Calculated properties

GGA-PBEsol gives Li₄HF₃ in Pm3̄m, No. 221 (+2.25% shear strain between [110] and [001]) a strain energy E_s of 0.735 meV per atom and a tangential stress of 1.298 GPa.
DFT-LDA predicts that MgTe in F-43m (+2.25% shear strain between [001] and [110]) has a calculated E_gap of 2.11 eV. Measurements on unstrained MgTe (F-43m) find a band gap of 3.67 eV (2 K).
GGA-PBEsol gives Ba₂IrBiO₆ in P1̄, No. 2 an average volume per atom of 15.0 Å3/atom.
HISS predicts that Pb₂MgSnS₄ in Pmm2, No. 25 (on the lattice of Pb2CdSnS4) has a calculated E_gap of 0.27 eV.
GGA-PBEsol gives YFe₂Si₂ in I4/mmm, No. 139 a bulk modulus B_0 of 154 GPa.
GGA-PBEsol gives ordered Mg₀.₈Hg₀.₂S in R3m, No. 160 a bulk modulus B_0 of 58 GPa.
r2SCAN meta-GGA gives Al₆NP₅ in P3m1, No. 156 an electron effective mass m* of 0.30 m_0.
r2SCAN+D3(BJ) gives LuNbO₄ in P2/c, No. 13 an average volume per atom of 11.7 Å3/atom.
r2SCAN meta-GGA gives Zr₃BN in R32, No. 155 an average volume per atom of 15.5 Å3/atom.
rVV10 predicts that HfOHI in R3̄m, No. 166 (remark: doubtful: two programs disagree under rVV10; without LO-TO splitting) has a highest optical phonon frequency at Γ of 1212 1/cm.
r2SCAN meta-GGA predicts that Cu2HgGeS2Te2 in C2 (+2% biaxial strain in the (010) plane) has a longest Te–neighbour distance in the first coordination sphere of 2.804 Å and a (010) out-of-plane strain of -2.415 %.
GGA-PBEsol predicts that ReTiB₂ in Amm2, No. 38 has an average volume per atom of 9.8 Å3/atom.
HSE06 hybrid DFT predicts that NbWHfC₃ in P3m1, No. 156 has a calculated E_gap of 0.00 eV.
PBEsol+U predicts that GdNiO3 in R-3c has a DOS near E_F (about ±0.2 eV) of 0.121 states/eV per atom, a spin polarization near E_F of 100 % and a highest spin moment of any atom of 6.851 Bohr magnetons.
HSE06 hybrid DFT gives ZnSiO₃ in Amm2, No. 38 an average volume per atom of 13.1 Å3/atom. When ZnSiO3 (C2/c) is measured, the volume is 11.05 Å³/atom (diffraction).
HSE06 hybrid DFT gives CaRhSi in P4/nmm, No. 129 an average volume per atom of 19.8 Å3/atom.